DFT results

TiGeO₄ (#13), on the lattice of SnGeO4 / PBEsol+DMFT / computed VBM–CBM gap: 3.60 eV
Ti₄C₃ (#65) / GGA-PBEsol / electron-phonon coupling constant λ: 0.285 / mean free path of electrons at room temperature: 8.741 nm
Sc3In2Al2N7 (R-3m), +1% biaxial strain in the (0001) plane / HSE06 / lowest optical-branch frequency at the BZ center (negative for an imaginary mode): 75.74 cm-1
TaNb₂W₃ (#123) / SG4 / volume per atom: 16.5 Å^3/atom
ordered Cd₀.₄Hg₀.₆S₀.₂Se₀.₈ (#160) / LDA / computed VBM–CBM gap: 0.00 eV
scandium tantalate (ScTaO₄) (#15), -2.4% biaxial strain in the (001) plane / HSE06 / computed Eg (direct): 5.554 eV / energy difference ΔE with respect to the unstrained lattice: 9.942 meV/atom / average in-plane stress (tensile positive): -6.462 GPa
YAu₂Zn₃ (#191) / HSE06 / volume per atom: 18.2 Å^3/atom
Zn3SiGe2P6 (C2) / r²SCAN / mh* (harmonic average over directions): 0.233 m0 / maximum zone-centre vibrational frequency of the computational cell: 472.1 cm-1 / ΔH_mix relative to ZnGeP₂ (P-4m2) and ZnSiP₂ (P-4m2): -0.524 meV/atom
KInCl₂ (#166) / DD-RSH-CAM / computed Eg (direct): 3.420 eV
Hg₂ZnSe₃ (#156), at 4 GPa / Stillinger-Weber (force field) (remark: without LO-TO splitting) / ω_max(Γ): 334 cm-1
LuIr (#194), +2.4% uniaxial strain along [0001] / LDA / computed VBM–CBM gap: 0.00 eV
PdTeSe (#14), +0.8% uniaxial strain along [010] / HSE06 / density of states N(E) averaged over approximately EF ± 0.4 eV: 0.419 states/eV per atom
gallium arsenate (GaAsO₄) (#20) / r²SCAN / E_f: -1.64 eV atom⁻¹; vs experiment: GaAsO4 (P3121): formation enthalpy -240.6 kcal/mol, or -1.739 eV/atom (298 K)
Sr₂BiH₂ (#139) / HSE06 (remark: without LO-TO splitting) / ω_max(Γ): 927 cm-1
Mg₄RhAu (#123), on the lattice of Mg4RhCu / HSE06 / density of states N(E) averaged over approximately EF ± 0.2 eV: 0.238 states/eV per atom
AgRhSe₂ (#166) / GGA-PBEsol / volume per atom: 18.7 Å^3/atom
KMg₄Sb₃ (#123) / HSE06 (remark: without LO-TO splitting) / ω_max(Γ): 279 cm-1
Sr2AsBr (R-3m), +2.4% biaxial strain in the (0001) plane / GGA-PBEsol / energy difference ΔE with respect to the unstrained lattice: 7.057 meV/atom / average in-plane stress (tensile positive): 1.438 GPa
ordered SrS₀.₅Te₀.₅ (#160), on the lattice of Ba2STe / r²SCAN / mean distance to the closest neighbouring atom: 3.309 Å / mean distance between the strontium site and the 6 closest atoms: 3.375 Å
HfSn2S6 (R-3) / PET-OMat-S+D3(BJ) (machine-learned potential) / E_f: -0.87 eV atom⁻¹
ZrNi2Si2 (I4/mmm), -0.75% biaxial strain in the (110) plane / optB86b-vdW / volume per atom: 13.5 Å^3/atom; vs experiment: unstrained ZrNi2Si2 (I4/mmm): volume 13.61 Å³/atom (diffraction)
TaWMo₂S₈ (#156), +1% biaxial strain in the (0001) plane / MVS / density of states N(E) averaged over approximately EF ± 0.4 eV: 0.173 states/eV per atom
BaGaAlSe₄ (#125) / rMS-RPBEl / volume per atom: 30.7 Å^3/atom
Al₂Ni₃As (#166), on the lattice of Mg2Ni3As / LDA (remark: doubtful: the average over energy may be far from the value at the Fermi level itself, and can even change the other way) / density of states N(E) averaged over approximately EF ± 0.2 eV: 0.526 states/eV per atom